crystal & symmetry & case & method & remark & result & expt. \\
\hline
Na6Cl5Br & P2/m & - & RPBE+D3 & - & calculated maximum bandgap in the neighbourhood of the Fermi energy 5.110 eV; calculated gap between the highest occupied and lowest unoccupied levels 5.110 eV & - \\
hcp Co & P63/mmc & - & DFT-PBE & - & net magnetization 1.58 μB per atom & saturation moment per atom = 1.72 μB (extrapolated to 0 K) \\
Ga3AlPAs3 & Amm2 & V_Al^{0}, 32-atom supercell, elemental reference states & PW91 & doubtful: it includes the strain energy of another functional's geometry & E_f 3.56 eV & - \\
D022 NbPd3 & I4/mmm & - & DFT-PBEsol & - & mean atomic volume 14.9 Å3/atom & volume = 14.90 Å³/atom (diffraction) \\
hcp Re(11-20) surface & - & 6.9 Å thick layer & DFT-r2SCAN & - & DOS within ~0.2 eV of E_F 0.952 states/eV per atom & - \\
cubic CeO2 & - & La_Ce, dopant: La, 25% & DFT-HSE06 & doubtful & total spin moment per cell 0.111 μB; largest single-site spin moment (m_max) 0.014 μB & - \\
WMoGeSi3(010) surface & Amm2 & 4.6 Å thick layer & RPBE & - & DOS within ~0.2 eV of E_F 0.619 states/eV per atom & - \\
MgTiO3 & C2/m & (001) surface, 6.4 Å film & DFT-PBE & doubtful: it includes the strain energy of another functional's geometry & γ_surf 0.55 J/m² & - \\
GaAlNAs(11-20) surface & P3m1 & 5.4 Å thick layer & LDA+SOC & - & ionisation energy 5.28 eV & - \\
TiNbCo4 & F-43m & V_Co^{0}, 24-atom supercell & DFT-r2SCAN & - & DOS within ~0.4 eV of E_F 1.360 states/eV per atom & - \\
BiI3-type VBr3 & - & 2D sheet, 2-layer & DFT-HSE06 & - & calculated band-gap energy 2.25 eV & - \\
Li4NH & I41/a & (001) surface, 12.3 Å film & DFT-r2SCAN & - & γ_surf 0.88 J/m² & - \\